| crystal | space group | case | method | remark | result | observed |
|---|---|---|---|---|---|---|
| trigonal In3Sb2As | P3m1 | +2.25% shear strain between [0001] and [11-20] | r2SCAN+D3(BJ) | doubtful: the gap is so narrow that the bands may be crossed or inverted | computed lowest direct band-gap energy E_dir 0.016 eV | - |
| SrTiO3 | Imma | -1% uniaxial strain along [100] | DFT-PBE | - | computed lowest direct band-gap energy E_dir 2.002 eV | unstrained SrTiO3 (cubic perovskite, Pm-3m): smallest direct gap = 3.75 eV (Γ-Γ) |
| monoclinic Ru2GeSi | P2_1 | +1.5% uniaxial strain along [010], other dimensions held | hybrid DFT (HSE06) | doubtful: the step to a band edge, which was taken from another method's bands, may not hold here | computed lowest direct band-gap energy E_dir 0.700 eV | unstrained RuSi0.5Ge0.5 (alloy, P213): band gap = 0.2 eV (electrical transport) |
| hexagonal Ag2CuSn3 | P6_3/mmc | - | rev-vdW-DF2 | - | near-Fermi-level density of states (DOS, window half-width ≈ 0.4 eV) 0.344 states/eV per atom | - |
| monoclinic SnPtS4 | P2/m | at 1 GPa | PET-OMat-S+D3(BJ) (machine-learned potential) | - | lowest optical phonon frequency at Γ (imaginary shown as negative) 103.4 cm⁻¹ | - |
| trigonal ScInAl2O6 | P-3m1 | at 9 GPa | DFT (LDA) | - | hole effective mass (harmonic mean over directions) 1.545 m_0 | - |
| rutile-type zirconia | P4_2/mnm | +3.6% biaxial strain in the (001) plane, other dimensions held | DFT-PBEsol | - | strain energy 39.22 meV atom⁻¹; average in-plane stress (tensile positive) 12.89 GPa | - |
| Pb3SnTi2O9 | P4/mmm | - | PBE+U | without LO-TO splitting | highest-frequency Γ mode without LO–TO splitting 720 cm⁻¹ | - |
| ZrPb2O | Cmmm | on the lattice of ZrSn2O | LAK | - | near-Fermi-level density of states (DOS, window half-width ≈ 0.2 eV) 0.353 states/eV per atom | - |
| Ge3SiO8 | Immm | - | PBE0@PBE | - | computed lowest direct band-gap energy E_dir 4.502 eV | - |
| tetragonal SrPbTi2O6 | I4mm | - | DFT-PBE | - | mean atomic volume 12.9 Å^3/atom | - |
| cubic CoMgTi4O8 | F-43m | - | AM05 | doubtful: it includes the strain energy of another functional's geometry | heat of formation -2.64 eV per atom | - |
| AgIn4AuSn4 | C2 | +2.4% biaxial strain in the (010) plane | DFT-PBE | doubtful | near-Fermi-level density of states (DOS, window half-width ≈ 0.2 eV) 0.536 states/eV per atom | - |
| monoclinic In8Te3Se3S2 | Pm | +1% biaxial strain in the (001) plane | r2SCAN+D3(BJ) | - | maximum distance from Se to its first-shell neighbors 2.698 angstrom; out-of-plane strain normal to (001) -0.795 % | - |
| rhombohedral Li2TaNbO6 | R-3 | at 3 GPa | DFT-PBEsol | - | hole effective mass (harmonic mean over directions) 1.657 m_0 | - |
| monoclinic SnSi5C2Ge4 | Pm | -0.5% biaxial strain in the (001) plane | WC | doubtful | near-Fermi-level density of states (DOS, window half-width ≈ 0.4 eV) 0.207 states/eV per atom | - |
| monoclinic Sc4YInN6 | Pm | - | DFT-PBEsol | - | mean atomic volume 11.9 Å^3/atom | - |
| Mo2NbS5Se | - | nanosheet | DFT-PBE | - | near-Fermi-level density of states (DOS, window half-width ≈ 0.2 eV) 0.360 states/eV per atom | - |
| orthorhombic Ta2TiVC4 | Pmmm | - | DFT-PBEsol | - | mean atomic volume 10.3 Å^3/atom | - |
| CoSnSb2 | R3m | - | PET-OMat-S (machine-learned potential) | - | elastic stiffness constant C44 1.94 GPa; Poisson's ratio (Hill) 0.444 | - |
| Os | P63/mmc | at 2 GPa | DFT-PBE | - | product of resistivity and electron mean free path in the ab plane 6.458 10⁻¹⁶ Ω m²; ρλ figure of merit for c-axis transport 4.374 10⁻¹⁶ Ω m² | - |
| Fe3Co4Pd5 | Pmmm | - | DFT-PBE | - | D_calc 9.797 g/cm³; mean nearest-neighbour (NN) spacing 2.607 angstrom; lattice parameter a 3.740 angstrom; lattice parameter b 3.782 angstrom; c lattice constant 11.21 angstrom; mean distance d_avg of the 12 nearest atoms from the Pd site 2.665 angstrom | - |
| L11 PtCu | - | at 12 GPa | rVV10 | - | mean atomic volume 13.5 Å^3/atom | - |
| trigonal Ga2NP | P3m1 | - | DFT (r2SCAN) | - | near-Fermi-level density of states (DOS, window half-width ≈ 0.4 eV) 0.170 states/eV per atom | - |